We ran r²SCAN+rVV10 on PtSiS in R3, no. 146 and found that its incompressibility is 164 GPa.
We ran r²SCAN+U, harmonic on Cd3MnO4 in I4/mmm, no. 139 (element: O) and found that its r2SCAN+U rms vibrational amplitude of O per Cartesian direction at 298 K is 0.093 Å.
When a (2-1-16)-oriented Rh8Zn3Si5 surface in R3, no. 146 is calculated with r2SCAN, the γ_surf is 1.78 J m⁻².
When La4GeI5 in C2/m is calculated with r²SCAN+rVV10, the incompressibility is 26 GPa.
We ran r²SCAN+rVV10, for the best-conducting or the mean polarisation on Na3W2O7 in Cmc21, no. 36 and found that its lowest plasmon energy for the most conductive or the average polarisation is 1.80 eV.
When MoO3 in R3, no. 146 is calculated with r²SCAN+rVV10, the volume per atom is 17.1 A^3/atom. In the lab, MoO3 (Pnma) shows a volume of 12.69 Å³/atom (diffraction).
We ran PBEsol on LiIr in P-6m2, no. 187 and found that its enthalpy of formation is -0.19 eV atom⁻¹.
When V2SiSe4 in Pnma, no. 62 is calculated with r2SCAN, the enthalpy of formation is -0.84 eV atom⁻¹.
We ran r²SCAN+U on HgV2O6 in Pbcn, no. 60 and found that its theoretical band gap Eg is 2.37 eV.
When Si in Imma is calculated with r2SCAN, the volume per atom is 20.5 A^3/atom. In the lab, Si (Fd-3m) shows a volume of 20.02 Å³/atom (diffraction).
We ran r²SCAN+rVV10 on a (0001)-oriented Rb3NaCuSiAs3 surface in P-6, no. 174 and found that its γ_surf is 0.49 J m⁻².
We ran Meep, on r²SCAN with the gap of HSE06 on CaAl2C2 in I4/mmm, no. 139 and found that its ER of the wire-grid polarizer (WGP) at 193 nm is 26.3 dB and its transmittance of the wire-grid polariser at a wavelength of 193 nm is 31 %.
When CuAl4O8H3 in P-6m2, no. 187 is calculated with r2SCAN, the clamped-ion dielectric permittivity ε(∞) is 3.56, the lowest optical phonon frequency at Γ is 45 cm^-1, the maximum zone-center phonon frequency with LO-TO splitting is 1986 cm^-1 and the mean infrared-active phonon frequency is 119 cm^-1.
When Mg5Sc2O8 in I4/mmm, no. 139 is calculated with HSE06, the theoretical minimum direct energy gap is 4.86 eV.
We ran r2SCAN on Li2Mn3Co3NiGe3 in Imm2, no. 44 and found that its maximum atomic magnetic moment μ_max is 3.44 μ_B, its saturation magnetization is 1.04 T, its abs(P(EF)) is 4 % and its lowest energy among non-FM spin configurations, referenced to FM is 13 meV per magnetic atom.
We ran Boltzmann equation in r²SCAN on AcHO in R-3m, no. 166 (temperature: 300) and found that its r2SCAN direction-averaged lattice thermal conductivity κL at 300 K is 18.0 W/m-K, its lattice thermal conductivity along the least conductive direction at 300 K (BTE, r2SCAN) is 12.29 W/m-K, its lattice thermal conductivity anisotropy ratio κ_max/κ_min at 300 K (BTE, r2SCAN) is 1.70, its mean relative phonon linewidth at 300 K (BTE, r2SCAN) is 1.64 % and its r2SCAN BTE coherent share of κ_lat at 300 K is 0.60 %.
When PbPt4Rh3O8 in R-3m is calculated with r2SCAN, the theoretical band gap Eg is 0.00 eV.
When a (110)-oriented LaMg12 surface in I4/mmm, no. 139 is calculated with r2SCAN, the γ_surf is 0.93 J m⁻².
When Cs6Lu8O12(O2)3 in P-1, no. 2 is calculated with r²SCAN0, the volume per atom is 18.1 A^3/atom.
When a (100)-oriented calcium-ferrite-type CaCo2O4 surface (without spin polarization) is calculated with r²SCAN+rVV10, the ionisation energy is 1.84 eV.
When HgIn2Se4 in I-4 (bands: hse06, direction: fastest, kelvin: 300, field: 20, length: 50) is calculated with ensemble Monte Carlo (on r²SCAN's valleys corrected by HSE06), the mean electron velocity over the first 50 nm of travel (E = 20 kV/cm) is 1.10 10⁷ cm/s and the electron drift mobility in the field direction from Monte Carlo simulation is 840 cm² V⁻¹ s⁻¹.
We ran r2SCAN on MgCu4As2 in P42/mnm, no. 136 and found that its magnetic moment per atom is 0.00 μB per atom.
When Sn5Sb2 in R-3m, no. 166 is calculated with rev-vdW-DF2, the enthalpy of formation is 0.00 eV atom⁻¹.
When YMnNbO6 in Cm, no. 8 is calculated with r2SCAN, the shear modulus is 68 GPa and the elastic modulus (E) is 177 GPa.
When Ba4IrPt in R-3m, no. 166 is calculated with anisotropic Eliashberg theory in r²SCAN, the r2SCAN superconducting critical temperature from the anisotropic Eliashberg equations is 0.0 K.
We ran r2SCAN on V2Mo in I4/mmm, no. 139 and found that its magnetic moment per atom is 0.00 μB per atom.
When Mg2HgCdSe4 in I-42m, no. 121 is calculated with derived from AMSET without the carriers' screening of phonons (r²SCAN's bands fitted to HSE06's, with spin-orbit coupling), and from the phonons' Boltzmann equation (r²SCAN+rVV10), the ZT_max (n-type, T = 600 K, κph scaled from 300 K) is 0.18.
We ran r2SCAN on Al2Ti6N9H2 in P-3m1, no. 164 and found that its formation energy with respect to competing phases is 44 meV atom⁻¹.
When Zn2P2O7 in C2 is calculated with HSE06, the theoretical band gap Eg is 6.00 eV.
We ran r2SCAN on the (10-1) surface of V2S5 in P1 and found that its γ_surf is 0.21 J m⁻².
We ran HSEsol on NaThAgAs2 in P-3m1, no. 164 and found that its theoretical band gap Eg is 1.39 eV.
When Cu6AlSi in Pmm2, no. 25 is calculated with r2SCAN, the enthalpy of formation is -0.13 eV atom⁻¹.